{"compound": "(20-1)-oriented Al3 Ga5 O14 Pd1 surface", "space_group": "Cm", "method": "DFT (r2SCAN)", "surface energy γ [J/m2]": 1.23}
{"compound": "CuRhP2O7", "space_group": "P21", "method": "hybrid DFT (HSE06)", "calculated band gap [eV]": 2.08}
{"compound": "Ag1 F18 Pt3", "space_group": "R-3", "method": "DFT (r2SCAN)", "G-modulus [GPa]": 2, "modulus of elasticity [GPa]": 6}
{"compound": "Nb1 P1 S1", "space_group": "Immm", "method": "r2SCAN+rVV10", "volume per atom [Å^3/atom]": 16.2, "measured": "volume 16.08 Å³/atom (diffraction)"}
{"compound": "Ge1 Ir1 Y1", "space_group": "Pnma", "method": "DFT (r2SCAN)", "mass density [g cm⁻³]": 10.49, "cohesive energy [eV/atom]": 6.06, "DOS at E_F [per eV per atom]": 0.321}
{"compound": "Ho1 Li1 Sn2 Te4", "space_group": "Cmmm", "method": "DFT (r2SCAN)", "K_0 [GPa]": 39}
{"compound": "N32 Re1 Si15", "space_group": "R-3", "method": "DFT (r2SCAN)", "G-modulus [GPa]": 339, "modulus of elasticity [GPa]": 766}
{"compound": "Ba4 Cu5 La2 O14 Ti1", "space_group": "P4/mmm", "method": "DFT (r2SCAN)", "magnetic moment per atom [μB/atom]": 0.00}
{"compound": "(113)-oriented Ca1 Co1 Ga5 surface", "space_group": "P4/mmm", "system": "nonmagnetic calculation", "method": "DFT (r2SCAN)", "surface energy γ [J/m2]": 0.99}
{"compound": "Mg3Zn15Ge2F40", "space_group": "P1", "method": "hybrid DFT (HSE06)", "calculated band gap [eV]": 4.83}
{"compound": "Sc2(CN2)3", "space_group": "P63/mcm", "method": "hybrid DFT (HSE06)", "calculated E_g^dir [eV]": 3.92}
{"compound": "Ag1 Pt1", "space_group": "P-6m2", "system": "face: (0 0 1)", "method": "DFT (PBEsol)", "weighted surface energy γ̄ (Wulff shape) [J/m2]": 1.52, "relative area of the most exposed facet family in the Wulff construction [%]": 32, "flatness of the Wulff polyhedron": 1.04, "degree of elongation of the equilibrium particle shape": 1, "sphericity Ψ of the equilibrium particle shape": 0.94, "formation energy of a 5 nm nanoparticle [eV/atom]": 0.154}
{"compound": "(112)-oriented Bi1 Li1 Sr4 Te3 surface", "space_group": "P4/nmm", "method": "r2SCAN+rVV10", "surface energy γ [J/m2]": 0.56}
{"compound": "K2 Ni3 S4", "space_group": "Fmmm", "method": "DFT (r2SCAN)", "calculated band gap [eV]": 0.92}
{"compound": "barium hexafluorogermanate", "space_group": "R-3m", "method": "r2SCAN+rVV10", "G-modulus [GPa]": 30, "modulus of elasticity [GPa]": 78}
{"compound": "tin(II) sulfide", "space_group": "P2_13", "method": "HSE06 with spin-orbit coupling", "minimum direct gap minus fundamental gap from HSE06 with spin-orbit coupling [eV]": 0.05, "decrease in the HSE06 bandgap on including SOC [eV]": 0.04}
{"compound": "tungsten hexaazide", "space_group": "P-3", "method": "r2SCAN+rVV10", "G-modulus [GPa]": 6, "modulus of elasticity [GPa]": 16}
{"compound": "(0001)-oriented Ni5 Pd4 Zr3 surface", "space_group": "P-3m1", "system": "slab: large", "method": "RPBE", "adsorption energy of OH calculated with the RPBE functional [eV]": -0.71}
{"compound": "(001)-oriented calcium ferrite-type CaAl2O4 surface", "space_group": "Pnma", "method": "band alignment in G0W0 (on r2SCAN's bands)", "remark": "about 2.4 eV less on a face of like energy", "ionisation energy of the most stable surface (G₀W₀) [eV]": 8.67, "E_vac − E_CBM (G0W0, most stable face) [eV]": 0.29}
{"compound": "Li5Zn2N3", "space_group": "R-3m", "method": "DFT (r2SCAN)", "K_0 [GPa]": 88}
{"compound": "Ag1 Ca3 Gd1 O16 Pd11", "space_group": "Cm", "method": "DFT (r2SCAN)", "volume per atom [Å^3/atom]": 12.2}
{"compound": "Ga3 Li1 Ni8 O16", "space_group": "Pm", "method": "DFT (r2SCAN)", "E_compound − E_competing phases [meV/atom]": 25, "DOS at E_F [per eV per atom]": 0.23}
{"compound": "(211)-oriented ordered BaCd0.5Zn0.5Te2 surface", "space_group": "I-42m", "method": "r2SCAN+rVV10", "surface energy γ [J/m2]": 0.45}
{"compound": "Al1 Fe1 Ga2 Mn2", "space_group": "P4/nmm", "method": "DFT (r2SCAN)", "ΔE_f [eV/atom]": -0.23}